DFT results

* CoPt3Si8 [Cmmm]: hybrid DFT (HSE06) (remark: without LO-TO splitting) ω$_{max}$(Γ) 429 cm^-1
* Cu$_{2}$ZrP$_{2}$ [P-3m1]: hybrid DFT (HSE06) (remark: without LO-TO splitting) ω$_{max}$(Γ) 345 cm^-1
* TaCr$_{2}$ [Fd-3m], +2.25% biaxial strain in the (111) plane: optB88-vdW (remark: without LO-TO splitting) ω$_{max}$(Γ) 393 cm^-1
* YPdP [F-43m]: PET-OMAD-S+D3(BJ) (machine-learned potential) (remark: without LO-TO splitting) ω$_{max}$(Γ) 237 cm^-1
* zincblende BeTe: PBEsol+D3(BJ) (remark: without LO-TO splitting) ω$_{max}$(Γ) 495 cm^-1 [measured: BeTe (F-43m): highest zone-centre phonon 461 cm⁻¹ (film, Raman scattering)]
* BaSrAsBr [R3m]: DFT (r2SCAN) (remark: without LO-TO splitting) ω$_{max}$(Γ) 162 cm^-1
* Ba2GeO4 [Fddd]: DFT-PBEsol (remark: without LO-TO splitting) ω$_{max}$(Γ) 706 cm^-1
* SiO$_{2}$ [P6$_{3}$22], +2.4% uniaxial strain along [0001]: Vashishta (force field) (remark: without LO-TO splitting) ω$_{max}$(Γ) 572 cm^-1 [measured: unstrained SiO2 (P42/mnm): highest zone-centre phonon 966.2 cm⁻¹ (Raman)]
* Nb$_{2}$Pt [I4/mcm]: DFT (r2SCAN) (remark: without LO-TO splitting) ω$_{max}$(Γ) 265 cm^-1
* Mg$_{2}$Zn$_{5}$STe$_{6}$ [R3m]: PET-OMat-S (machine-learned potential) (remark: without LO-TO splitting) ω$_{max}$(Γ) 293 cm^-1
* La$_{2}$PtPdP$_{2}$ [P-6m2], +2% biaxial strain in the (0001) plane: BLYP (remark: without LO-TO splitting) ω$_{max}$(Γ) 209 cm^-1
* Sn2Pb2S2TeSe [Pm]: rVV10 (remark: without LO-TO splitting) ω$_{max}$(Γ) 241 cm^-1
* MgHgS2 [P3m1]: DFT (r2SCAN) (remark: without LO-TO splitting) ω$_{max}$(Γ) 360 cm^-1
* Ge$_{2}$Se$_{3}$ [R-3]: rVV10 (remark: without LO-TO splitting) ω$_{max}$(Γ) 175 cm^-1
* Pd$_{4}$AuSn [C2/m], +0.75% uniaxial strain along [001]: SevenNet-0 (machine-learned potential) (remark: without LO-TO splitting) ω$_{max}$(Γ) 156 cm^-1
* Cs$_{2}$NaInH$_{6}$ [Fm-3m]: DFT (r2SCAN) (remark: without LO-TO splitting) ω$_{max}$(Γ) 1342 cm^-1